1. MoN (space group P63mc): SevenNet-l3i5 (machine-learned potential) c44 24.66 GPa, isotropic Poisson ratio (VRH) 0.413, isotropic aggregate VP 6.431 km s⁻¹, transverse sound velocity vt of the polycrystalline aggregate 2.469 km s⁻¹, θD from elastic constants 363.7 K
2. Hf2SnGeO8 (space group Immm), at 5 GPa: HSE06@PBE calculated minimum direct band gap 3.964 eV
3. AlB3N2P2 (space group #25): HSE calculated minimum direct band gap 1.885 eV
4. InTe (space group #160): r²SCAN+D3(BJ) average volume per atom 35.9 Å^3/atom [expt.: InTe (Fm-3m): volume 29.22 Å³/atom (diffraction)]
5. cubic SrHfO3 (space group #221), at 4.5 GPa: LDA calculated bandgap energy 3.66 eV [expt.: SrHfO3 (cubic perovskite, Pm-3m) at ambient pressure: band gap 6.1 eV]
6. CuZn5O6 (space group P3m1): GGA-PBE (remark: doubtful) DOS within ~0.4 eV of EF 0.244 states/eV per atom, spin polarization near the Fermi level -34.37 %, largest local spin magnetic moment μ_spin 0.333 μB
7. Al2PSb (space group #156), -1% [11-20] uniaxial strain: GW (G0W0@PBE) calculated bandgap energy 1.03 eV
8. MnFeNi (space group #8): GGA-PBEsol magnetic moment per atom 0.00 μ_B/atom
9. WMo3O12 (space group #6), +0.75% (001) biaxial strain: GGA-PBE calculated minimum direct band gap 2.290 eV
10. MgGe2HfO5 (space group #156): r²SCAN+rVV10 calculated bandgap energy 1.28 eV
11. CoCu (space group #8): GGA-PBE formation energy per atom 0.13 eV/atom
12. MnFe4Co2Ni3 (space group P4mm): GGA-PBE mass density 8.542 g/cm3, average nearest-neighbor distance 2.482 Å, a 2.498 Å, unit-cell edge length c 17.82 Å, ⟨dNN⟩ (Co site, 12-fold coordination) 2.494 Å
13. In2Ga2PAs3 (space group #160): GGA-PBEsol formation energy per atom -0.24 eV/atom
14. SrMg (space group #221), lattice parameters set to SrHg values: GGA-PBE DOS within ~0.2 eV of EF 0.808 states/eV per atom, mean magnitude of the group velocity on the Fermi surface 4.782 10⁵ m/s, modulus of rigidity (Hill average) 14.86 GPa, Hill Young's modulus EH 38.32 GPa, c11 38.86 GPa, c12 26.14 GPa
15. Li2TaOsO6 (space group #146): GGA-PBE magnetic moment per atom 0.27 μ_B/atom
16. In4AuAlAs5P (space group Cm): TPSS (remark: doubtful: it includes the strain energy of another functional's geometry) formation energy per atom -0.11 eV/atom
17. Ca2Ni2ZnPb6 (space group Cmcm): GGA-PBE largest local spin magnetic moment μ_spin 0.000 μB
18. Si6CGe5 (space group #156), -0.8% (0001) biaxial strain: GFN1-xTB (tight binding) DOS within ~0.4 eV of EF 0.098 states/eV per atom, strain-induced change in total energy 1.689 meV atom⁻¹, mean in-plane normal stress in the tension-positive convention -1.571 GPa
19. LiBaGaF6 (space group #149): GGA-PBE me* 0.60 m₀
20. TiNb2TaC4 (space group #10), +1.2% [010] uniaxial strain: GGA-PBEsol DOS within ~0.2 eV of EF 0.346 states/eV per atom, strain-induced change in total energy 2.416 meV atom⁻¹, axial stress under uniaxial loading (tensile positive) 5.910 GPa
21. Co3O4 (space group #227): GGA-PBEsol largest local spin magnetic moment μ_spin 2.177 μB [expt.: ordered moment 3.25 μB (for Co, 4.2 K, Co2+ site)]
22. ScTi6Nb (space group #187): LDA DOS within ~0.2 eV of EF 1.119 states/eV per atom
23. MgCdW2O8 (space group #3), +1.2% [001] uniaxial strain: GGA-PBE (remark: doubtful) reciprocal of the direction-averaged inverse hole effective mass 2.331 m₀
24. TiSiO4 (space group Cmmm): PBE+U reciprocal of the direction-averaged inverse hole effective mass 1.652 m₀